DFT results

1. orthorhombic K₂Co₂Zn₄O₇ (space group Pnnm): r2SCAN net magnetic moment 0.00 μB/atom
2. NaFeO2 (space group C2/m), +2.4% biaxial strain in the (100) plane: HSE06 net magnetic moment 0.00 μB/atom; vs observed: unstrained NaFeO2 (R-3m): saturation moment per atom = 1.25 μB (in a saturating field, pulsed-field magnetization to 25 T)
3. BiVSe4 (space group Cm), at 0.5 GPa: PBE+D3(BJ) net magnetic moment 0.04 μB/atom
4. HVO2 (space group Cmcm): PBEsol net magnetic moment 0.50 μB/atom
5. rhombohedral Mn₆InO₈ (space group R3̄m): PBE+U net magnetic moment 1.80 μB/atom
6. orthorhombic FeCoPtNi (space group Pmm2), +1.6% [010] uniaxial strain, lateral dimensions fixed: vdW-DF-C09 net magnetic moment 1.37 μB/atom; vs observed: unstrained FeCoPtNi (alloy, Fm-3m): saturation moment per atom = 1.452 μB (50 K, isothermal magnetization)
7. Fe3CoB4 (space group Pm): PBEsol net magnetic moment 0.41 μB/atom
8. Pr2CuO4 (space group I4/mmm), +2.4% shear strain between [100] and [001]: PBEsol net magnetic moment 0.50 μB/atom